Calculated properties

CoSbS3 (Pnma); DFT-r2SCAN; mean atomic volume: 18.9 Å³ per atom
Ac2FeAlO6 (R-3); r2SCAN+U; mean atomic volume: 12.1 Å³ per atom
Pd2Be (I4/mmm); DFT-r2SCAN; mean atomic volume: 12.4 Å³ per atom
V2O5 (C2/m); r2SCAN+U; mean atomic volume: 12.8 Å³ per atom [experimental value: volume 12.42 Å³/atom (diffraction)]
ZnSn2O5 (Cmcm); DFT-r2SCAN; mean atomic volume: 13.1 Å³ per atom
Ag2Hg2SiTeS4 (P21); DFT-r2SCAN; mean atomic volume: 24.6 Å³ per atom
Nd5B4C4Se2S3 (Cmce); r2SCAN+rVV10; mean atomic volume: 16.7 Å³ per atom
FeGe3 (P-1); DFT-r2SCAN; mean atomic volume: 15.8 Å³ per atom
double perovskite Ba2CeIrO6 (Fm-3m); r2SCAN+U; mean atomic volume: 15.0 Å³ per atom
Ti13Sn8N7 (R-3m); DFT-r2SCAN; mean atomic volume: 14.9 Å³ per atom
YCo2B2 (I4/mmm); DFT-r2SCAN; mean atomic volume: 11.8 Å³ per atom [experimental value: volume 11.84 Å³/atom (diffraction)]
K4Li3Tl2Ga3F18 (R-3m); DFT-r2SCAN; mean atomic volume: 13.2 Å³ per atom
NbSb (P4/n); DFT-r2SCAN; mean atomic volume: 21.5 Å³ per atom
Hf5Al3C (P63/mcm); DFT-r2SCAN; mean atomic volume: 18.0 Å³ per atom
Hf3Zr3Os4Hg3 (I4mm); DFT-r2SCAN; mean atomic volume: 18.9 Å³ per atom
RbCuZrS3 (P21/m); DFT-r2SCAN; mean atomic volume: 23.7 Å³ per atom
Zr8B5AsN4 (R-3m); DFT-r2SCAN; mean atomic volume: 12.4 Å³ per atom
Zn7OsW8O32 (P2); r2SCAN+U; mean atomic volume: 11.0 Å³ per atom
ZrIr3B4 (P63/m); DFT-r2SCAN; mean atomic volume: 11.0 Å³ per atom
PdCr2O6 (Cmmm); DFT-r2SCAN; mean atomic volume: 9.8 Å³ per atom
corundum-type Co2O3; DFT-r2SCAN; mean atomic volume: 8.4 Å³ per atom
Hf11N12 (P-3m1); DFT-r2SCAN; mean atomic volume: 11.8 Å³ per atom
Zn3Ga6AlGe3N13 (P63); DFT-r2SCAN; mean atomic volume: 11.3 Å³ per atom
K3Sr16Sm5As2S22 (Immm); r2SCAN+rVV10; mean atomic volume: 27.0 Å³ per atom
Hg10CdRuSe4S8 (P1), NM calculation; r2SCAN+rVV10; mean atomic volume: 25.9 Å³ per atom
LaIrO3 (Pnma); r2SCANh; mean atomic volume: 12.6 Å³ per atom
ThHf2N4 (Cmcm); DFT-r2SCAN; mean atomic volume: 13.3 Å³ per atom
Bi2S (P2/m); r2SCAN+rVV10; mean atomic volume: 30.6 Å³ per atom
BaLa2PdPt2 (Cmcm); r2SCAN+rVV10; mean atomic volume: 26.5 Å³ per atom
La4Cu2Te3 (C2/m); DFT-r2SCAN; mean atomic volume: 29.9 Å³ per atom
RbIn9As8Te2 (P-4m2); r2SCAN+rVV10; mean atomic volume: 29.9 Å³ per atom
TeSe2 (P-3m1); r2SCAN+rVV10; mean atomic volume: 27.4 Å³ per atom